Q: What does GGA-PBEsol give for HfSn2GeO8 (Pmmm)?
A: The polycrystalline shear wave velocity is 3.612 km/s and the Debye temperature (elastic) is 530.0 K.

Task: estimate the GGA-PBEsol result for 4H-CSi (P6_3mc, no. 186) (remark: doubtful: it includes the strain energy of another functional's geometry).
Answer: relative energy E_rel (reference: R3m structure) -0.42 meV/atom

Q: What does HSE06 hybrid DFT give for an ultrathin sheet of SeTeZr (remark: doubtful)?
A: The IP is 6.07 eV.

Task: estimate the r²SCAN+D3(BJ) result for HfPtTe4 (P2/m, no. 10) (at 1 GPa).
Answer: lattice parameter a 6.273 Å, cell length b 3.992 Å, cell length c 6.709 Å, volumetric mass density 8.738 g/cm^3, mean NN distance 2.750 Å and minimum first-shell distance around Te 2.705 Å

Task: estimate the GGA-PBE result for ordered Zr0.75Hf0.25O2 (I-42m, no. 121) (on the lattice of Zr3GeO8).
Answer: effective mass of electrons 0.87 m_0

As measured, unstrained Fe3Pt (Pm-3m) has an ordered moment of 2.7 μB (for Fe).
Task: estimate the r2SCAN meta-GGA result for L12-ordered Fe3Pt (+2% biaxial strain in the (001) plane, other dimensions held).
Answer: DOS within ~0.2 eV of EF 0.968 states/eV per atom, average vF 2.813 10⁵ m/s, spin polarization P close to the Fermi level -77.01 %, maximum local spin moment 3.137 Bohr magnetons and average in-plane stress (tensile positive) 6.715 GPa

Q: What does DFT-LDA give for ordered Sc0.5In0.5N (P-3m1, no. 164)?
A: The effective mass of electrons is 0.37 m_0.

Task: estimate the MACE-MPA-0 (machine-learned potential) result for AlBi2O6Ru (P4/mmm, no. 123).
Answer: softest optical mode frequency at q = 0 (negative if unstable) -177.1 cm-1